Computed values

Calculations on Y₂ScRu₉ (R3̄m) with SevenNet-0 (machine-learned potential) yield a volume of 17.0 Å³/atom.
With GGA-PBEsol, we obtain for LuFeSi (Cmcm) a volume of 15.6 Å³/atom.
With rev-vdW-DF2, we obtain for WNbS4 (P-6m2) a volume of 18.6 Å³/atom.
In the lab, unstrained CsPbBr3 (Pm-3m) shows a volume of 40.45 Å³/atom (diffraction). Calculations on cubic cesium lead tribromide (Pm3̄m) (under uniaxial strain of -4.5% in the [001] direction) with r²SCAN yield a volume of 40.4 Å³/atom.
With r²SCAN+D3(BJ), we obtain for Zr₅SSe₉ (P3m1) a volume of 25.2 Å³/atom.
Calculations on ScNb₂O₆ (P2₁) (under uniaxial strain of +2% in the [100] direction) with r²SCAN yield a volume of 12.0 Å³/atom.
Calculations on CIN (Pmmn) with PET-MAD-S 1.6+D3(BJ) (machine-learned potential) (remark: doubtful: it relaxed to a cell whose proportions differ from the given one's by over 8%) yield a volume of 26.1 Å³/atom.
With rev-vdW-DF2, we obtain for TaNb₂WSe₈ (P6̄m2) a volume of 21.8 Å³/atom.
With GGA-PBEsol, we obtain for Ta₅Nb₃ (P4/mmm) (ε_biax = -0.75% in the (001) plane) a volume of 17.5 Å³/atom.
With MACE-MPA-0 (machine-learned potential), we obtain for Ca2Ir4InGe3 (P-4m2) (-2.4% uniaxial strain along [001]) a volume of 19.0 Å³/atom.
Calculations on Cu₂GaAlO₂Se₂ (C2) with r²SCAN yield a volume of 16.1 Å³/atom.
With SCAN, we obtain for GaBPAs (Pmm2) a volume of 16.8 Å³/atom.
In the lab, HgCN2 (P21/c) shows a volume of 15.25 Å³/atom (diffraction). Calculations on mercury(II) cyanamide (P2₁/c) with r²SCAN+rVV10 yield a volume of 15.1 Å³/atom.
Calculations on PbZnSeTe (P2/m) with r²SCAN yield a volume of 26.4 Å³/atom.
With PET-OMat-S (machine-learned potential), we obtain for Sr₄MgZn₃Ge₄ (C2/c) a volume of 25.8 Å³/atom.
Calculations on CaSnZn₂O₄ (Imm2) with rev-vdW-DF2 yield a volume of 16.0 Å³/atom.
Calculations on Cd₄SSe₃ (Pmm2) with r²SCAN yield a volume of 27.9 Å³/atom.
With vdW-DF3-opt1, we obtain for V₅Te₂ (I4/mmm) a volume of 17.2 Å³/atom.
Calculations on ScBiO₄ (Cmmm) (under an applied pressure of 6 GPa) with PET-MAD-S 1.6 (machine-learned potential) yield a volume of 12.4 Å³/atom.
As measured, C10H22MnN4O16P4 (P-1) at ambient pressure has a volume of 9.59 Å³/atom (291 K, diffraction). With vdW-DF-C09, we obtain for C₁₀H₂₂MnN₄O₁₆P₄ (P1̄) (under an applied pressure of 7.5 GPa) a volume of 7.4 Å³/atom.
With MS0, we obtain for Mo2GaC MAX phase (P63/mmc) (-2.4% uniaxial strain along [0001]) a volume of 13.1 Å³/atom.
Experiment gives unstrained NbO (Pm-3m) a volume of 12.44 Å³/atom (diffraction). Calculations on niobium monoxide (Pm3̄m) (under uniaxial strain of -0.75% in the [111] direction) with r²SCAN yield a volume of 12.5 Å³/atom.
With rev-vdW-DF2, we obtain for tin(IV) sulfide (P2₁/c) (ε_biax = -3% in the (100) plane) a volume of 25.5 Å³/atom.
Calculations on PbSnTe₂ (Amm2) with rev-vdW-DF2 yield a volume of 32.8 Å³/atom.